Simulation summary

AlIn$_5$N$_6$ (space group Cm), P = 5 GPa by HSE06@PBE => calculated band gap 1.24 eV
anatase (O$_2$Ti), (110) biaxial strain, ε = -0.5% by GFN1-xTB (tight binding) => calculated band gap 1.72 eV [measured: unstrained O2Ti (anatase, I41/amd): band gap 3.2 eV]
InN$_2$Sc (space group P4/mmm), P = 1.5 GPa by GW (G0W0@LDA) => calculated band gap 1.11 eV
GaPRu$_2$ (space group P2$_1$), -3% [001] uniaxial strain, lateral dimensions fixed by DFT (PBEsol) (remark: doubtful: the gap is so narrow that the bands may be crossed or inverted) => calculated band gap 0.07 eV
Al$_2$NiTi (space group Pmc2$_1$) by DFT (PBE) => calculated band gap 0.00 eV
3C-CSi (space group F$\bar{4}$3m), +3% equibiaxial strain in (001), other strain components zero by B3LYP => calculated band gap 2.79 eV [measured: unstrained CSi (3C, F-43m): band gap 2.36 eV (300 K)]
MoSeTe$_3$W (space group P3m1), (0001) biaxial strain, ε = -1.6% by HSE06 hybrid DFT => calculated band gap 1.04 eV
Ge3Si3N8 (space group C2), -3% biaxial strain in the (100) plane by DFT-LDA => calculated band gap 2.98 eV
FMg$_2$ScSe$_3$ (space group P$\bar{6}$m2), (0001) biaxial strain, ε = +3% by HSE06 hybrid DFT => calculated band gap 2.50 eV
tausonite (O$_3$SrTi), +1.2% strain applied along the [111] axis by GLLB-SC => calculated band gap 3.97 eV [measured: unstrained O3SrTi (Pm-3m): band gap 3.2 eV (bulk)]
Si3C5 (space group P-43m), -2.25% biaxial strain in the (001) plane by HSE06@PBE => calculated band gap 2.04 eV
FeCS3 (space group R-3c) by LDA+U => calculated band gap 0.49 eV
KLiO$_6$Ta$_2$ (space group R3) by PBE0@PBE => calculated band gap 5.35 eV
MoN (space group I4/mmm) by rSCAN => calculated band gap 0.00 eV [measured: MoN (phase not stated): band gap 0 eV (a metal, no gap)]
C$_3$GePb$_3$Sn (space group Pmm2) by DFT (PBEsol) => calculated band gap 0.00 eV
cubic perovskite BaO$_3$Ti by HSE06 hybrid DFT => calculated band gap 3.09 eV [measured: band gap 3.41 eV (thermal gap from high-temperature equilibrium conductivity (above 600 C), conductivity minimum vs PO2)]
Mo$_3$NbTa$_3$W (space group Cmm2), (001) biaxial strain, ε = +1% by r2SCAN+rVV10 => calculated band gap 0.00 eV
antifluorite Mg2Sn (space group Fm-3m) by PW91 => calculated band gap 0.00 eV [measured: band gap 0.36 eV]
Ba$_2$O$_6$TiZr (space group Fm$\bar{3}$m), (001) biaxial strain, ε = +0.5% by GW (G0W0@PBE) => calculated band gap 3.75 eV [measured: unstrained Ba2O6TiZr (alloy, Pm-3m): band gap 3.3 eV (diffuse reflectance)]
AgNbO$_3$ (space group Pm$\bar{3}$m) by SCAN => calculated band gap 1.76 eV [measured: AgNbO3 (phase not stated): band gap 2.7 eV]
Hf3TiO8 (space group C222) by vdW-DF-cx => calculated band gap 3.03 eV
rocksalt CTi (space group Fm$\bar{3}$m), P = 12 GPa by rSCAN => calculated band gap 0.00 eV
C$_5$GeSi$_4$ (space group R3m) by DFT-LDA => calculated band gap 1.16 eV
Ba$_2$NbO$_6$P (space group P4/mmm) by RPBE => calculated band gap 0.00 eV
In$_3$SSe$_2$, two-dimensional crystal, strained +1.5% along both in-plane axes by rSCAN => calculated band gap 1.71 eV
LaO$_6$Pb$_2$Ta (space group R$\bar{3}$), R$\bar{3}$-ordered, unlike-pair fraction 73% by LAK => calculated band gap 3.39 eV
Al$_3$GaO$_6$ (space group R3), -2% strain applied along the [0001] axis by AM05 => calculated band gap 4.48 eV [measured: Al3GaO6 (alloy, R-3c): band gap 7.88 eV (film, XPS energy-loss onset)]
MnHgSe2 (space group R3m) by r2SCAN meta-GGA (remark: not the ground state) => calculated band gap 0.00 eV
CHfNNb (space group P3m1), using the HfZrCN cell parameters by DFT (PBE) => calculated band gap 0.00 eV
AlN$_2$W (space group Imm2) by AM05 => calculated band gap 0.00 eV
FeTa$_2$Zr (space group P4/mmm) by DFT (PBE) => calculated band gap 0.00 eV
Cu$_2$KSe$_4$Ta (space group Ama2), (010) biaxial strain, ε = +2% by WC => calculated band gap 1.81 eV